First-principles data

## cubic La2ZnSe4 (No. 227)
DFT-HSE06 results
high-frequency dielectric constant: 6.36
refractive index: 2.52
refractive index anisotropy (Δn): 0.000
R (below Eg): 0.187
electronic polarizability: 32.1 Å³ per formula unit

## trigonal Sr2Zn2O2TeS (No. 156)
DFT-HSE06 results
high-frequency dielectric constant: 4.75
refractive index: 2.18
refractive index anisotropy (Δn): 0.238
R (below Eg): 0.138
electronic polarizability: 22.6 Å³ per formula unit

## stillwellite-(Ce) (CeSiBO5)
DFT-HSE06 results
high-frequency dielectric constant: 3.19
refractive index: 1.79
refractive index anisotropy (Δn): 0.012
R (below Eg): 0.079
electronic polarizability: 9.15 Å³ per formula unit

## rhombohedral Sr3Ta4O12F2 (No. 166)
DFT-r2SCAN results
remark: has imaginary modes
high-frequency dielectric constant: 4.17
refractive index: 2.04
refractive index anisotropy (Δn): 0.062
R (below Eg): 0.118
electronic polarizability: 36.2 Å³ per formula unit
max. polar LO freq.: 755 cm^-1

## orthorhombic BiMoO4 (No. 30)
DFT-HSE06 results
high-frequency dielectric constant: 6.82
refractive index: 2.61
refractive index anisotropy (Δn): 0.266
R (below Eg): 0.199
electronic polarizability: 12.4 Å³ per formula unit

## Al5C3N (P63/mmc)
DFT-HSE06 results
high-frequency dielectric constant: 6.37
refractive index: 2.52
refractive index anisotropy (Δn): 0.129
R (below Eg): 0.187
electronic polarizability: 15.3 Å³ per formula unit

## rhombohedral Zn3GaAlSe6 (No. 146)
DFT-HSE06 results
high-frequency dielectric constant: 5.89
refractive index: 2.43
refractive index anisotropy (Δn): 0.034
R (below Eg): 0.173
electronic polarizability: 39.0 Å³ per formula unit

## tetragonal Y2GeMoO8 (No. 82)
DFT-HSE06 results
high-frequency dielectric constant: 4.11
refractive index: 2.03
refractive index anisotropy (Δn): 0.071
R (below Eg): 0.115
electronic polarizability: 17.4 Å³ per formula unit

## orthorhombic RbVOF3 (No. 55)
DFT-HSE06 results
high-frequency dielectric constant: 2.28
refractive index: 1.51
refractive index anisotropy (Δn): 0.070
R (below Eg): 0.041
electronic polarizability: 6.92 Å³ per formula unit

## SrCu2F8 (C2/m)
DFT-HSE06 results
high-frequency dielectric constant: 2.44
refractive index: 1.56
refractive index anisotropy (Δn): 0.255
R (below Eg): 0.048
electronic polarizability: 11.7 Å³ per formula unit

## tetragonal Ba2SeS (No. 141)
DFT-HSE06 results
high-frequency dielectric constant: 4.49
refractive index: 2.12
refractive index anisotropy (Δn): 0.001
R (below Eg): 0.129
electronic polarizability: 17.6 Å³ per formula unit

## orthorhombic germanium(II) sulfide (No. 63)
r²SCAN and r²SCAN+rVV10 results
remark: has imaginary modes
high-frequency dielectric constant: 19.2
refractive index: 4.38
refractive index anisotropy (Δn): 1.860
R (below Eg): 0.395
electronic polarizability: 8.22 Å³ per formula unit
max. polar LO freq.: 338 cm^-1
measured: GeS (Pnma): electronic permittivity 14.8 (along c), refractive index 3.267 (at 589 nm)

## tetragonal Cu2RuO5 (No. 99)
DFT-HSE06 results
high-frequency dielectric constant: 3.26
refractive index: 1.81
refractive index anisotropy (Δn): 0.327
R (below Eg): 0.082
electronic polarizability: 14.4 Å³ per formula unit

## orthorhombic Ca2SiSe4 (No. 62)
r²SCAN and r²SCAN+rVV10 results
high-frequency dielectric constant: 4.72
ionic part of the relative permittivity: 3.43
refractive index: 2.17
refractive index anisotropy (Δn): 0.092
R (below Eg): 0.137
electronic polarizability: 25.8 Å³ per formula unit

## rhombohedral ZnNiFe4O8 (No. 160)
DFT-HSE06 results
high-frequency dielectric constant: 5.02
refractive index: 2.24
refractive index anisotropy (Δn): 0.067
R (below Eg): 0.146
electronic polarizability: 20.3 Å³ per formula unit

## ferruccite (sodium fluoborate) (No. 63)
DFT-r2SCAN results
high-frequency dielectric constant: 1.75
ionic part of the relative permittivity: 2.34
refractive index: 1.32
refractive index anisotropy (Δn): 0.007
R (below Eg): 0.019
electronic polarizability: 3.34 Å³ per formula unit
measured: refractive index 1.301 (at 589 nm, least principal value)